Computed values

| Compound | Space group | System | Functional | Result | experiment |
|---|---|---|---|---|---|
| CsOsF₆ (cesium hexafluoroosmate(V)) | #216 | - | r2SCAN meta-GGA | bulk modulus K 6 GPa | - |
| MnP₂O₆ (manganese(II) metaphosphate) | #15 | - | r²SCAN+U | ΔHf -2.43 eV atom⁻¹ | - |
| NiAg₂Br₆ | #148 | non-spin-polarized | r²SCAN+rVV10 | computed energy band gap 0.18 eV | - |
| FeCoO₃ | #161 | - | r2SCAN meta-GGA | maximum local magnetic moment 3.71 μ_B; saturation magnetic polarisation Js 0.00 T; FM stabilisation energy against the most favourable competing order -211 meV per magnetic atom | - |
| In₃CdCsP₄ | #8 | - | HSEsol | volume per atom 26.9 Å3/atom | - |
| α-lead orthovanadate | #5 | - | r2SCAN meta-GGA | ρ 7.11 g cm⁻³; cohesive energy Ec 5.19 eV atom⁻¹ | - |
| Na₁₁O₄N | #87 | - | r2SCAN meta-GGA | volume per atom 13.9 Å3/atom | - |
| Na₂SiO₃ (sodium metasilicate) | #36 | - | DD-r²SCANH | computed energy band gap 8.37 eV | - |
| rock-salt nickel oxide | - | transition: Néel | r²SCAN+U fit to orders, Monte Carlo | antiferromagnetic ordering temperature T_N by total-energy mapping 328 K | Néel temperature = 525 K (bulk) |
| AlFeZn₃O₆ | #160 | - | r²SCAN+U | net magnetic moment μ 0.00 μB per atom | - |
| CrMg₃S₄ | #221 | - | DFT (PBE) | net magnetic moment μ 0.50 μB per atom | - |
| IrTe₆Br₃ | #167 | - | r²SCAN+rVV10 | ρ 6.42 g cm⁻³; decomposition energy ΔEd (compound minus competing phases) -37 meV atom⁻¹; cohesive energy Ec 3.03 eV atom⁻¹ | - |
| RuFe₂Ta | #216 | - | r2SCAN meta-GGA | net magnetic moment μ 1.24 μB per atom | - |
| PdCs₂F₄ | #136 | - | PBEsol, on the structure from r²SCAN+rVV10 | PBEsol high-frequency dielectric constant 2.42 | - |
| SrIn2S4 | Cmcm | start: r²SCAN | GW (G0W0@r²SCAN) | computed energy band gap 2.02 eV | - |
| TiZnNa₂O₄ | #20 | - | HSE06 hybrid DFT | computed energy band gap 5.08 eV | - |
| TcAc₂O₄ | #139 | double counting: following, kelvin: 1200 | PBEsol+DMFT at 1200 K | minimum of the magnetic-ion character at the VBM and at the CBM (DMFT, 0 if gapless or if the gap is set by a wide band) 73 % | - |
| Cs3Tl3Cr2Se6 | P-62m | - | DFT (PBE) | net magnetic moment μ 0.00 μB per atom | - |
| PdCa₃Br₄ | #164 | - | HSE06 hybrid DFT | computed minimum direct band gap 1.14 eV | - |
| Pb2Zn(BO3)2 | C2 | no spin | r²SCAN+rVV10 | ΔHf -1.96 eV atom⁻¹ | - |
| FeLi₂F₄ | #12 | - | r²SCAN+U | computed energy band gap 3.14 eV | - |
| Fe₂KRbO₄ | #4 | - | r2SCAN meta-GGA | ρ 3.87 g cm⁻³; decomposition energy ΔEd (compound minus competing phases) 1 meV atom⁻¹; cohesive energy Ec 4.58 eV atom⁻¹ | - |
| Na₂K₆OSe | #225 | - | r2SCAN meta-GGA | net magnetic moment μ 0.00 μB per atom | - |
| double perovskite BYNO | - | - | r²SCANh | computed minimum direct band gap 4.38 eV; ρ 6.10 g cm⁻³; decomposition energy ΔEd (compound minus competing phases) -69 meV atom⁻¹ | band gap = 3.8 eV (powder, diffuse reflectance), density = 6.11 g/cm³ |
| Rb₂HfF₆ (rubidium hexafluorohafnate) | #164 | - | HSE06 hybrid DFT | net magnetic moment μ 0.00 μB per atom | - |
| N₂S₄O₂ | #2 | - | r²SCAN+D4 | ρ 2.11 g cm⁻³; decomposition energy ΔEd (compound minus competing phases) 299 meV atom⁻¹ | - |
| P₈O₁₇ | #1 | - | r²SCAN+D4 | ΔHf -1.98 eV atom⁻¹ | - |
| orthorhombic CsPbBr3 | Pnma | gap: HSE06, wavelength: 589, thickness: 500 | an independent-particle absorption spectrum (r²SCAN+rVV10, shifted to HSE06's gap) | computed absorption onset relative to the band gap 0.15 eV; index of refraction at 589 nm 2.05; birefringence at 589 nm 0.077 | - |
| Nd2ZnGa | Fm-3m | - | r2SCAN meta-GGA | bulk modulus K 59 GPa | - |
| VTiMnMgO₆ | #1 | - | r2SCAN meta-GGA | volume per atom 10.3 Å3/atom | - |
| MnFe2Se4 | I-42m | - | r2SCAN meta-GGA | ΔHf -0.49 eV atom⁻¹ | - |
| BeUSi | #194 | - | r2SCAN meta-GGA | ρ 8.68 g cm⁻³; cohesive energy Ec 5.01 eV atom⁻¹; density of states at the Fermi energy 0.51 per eV per atom | - |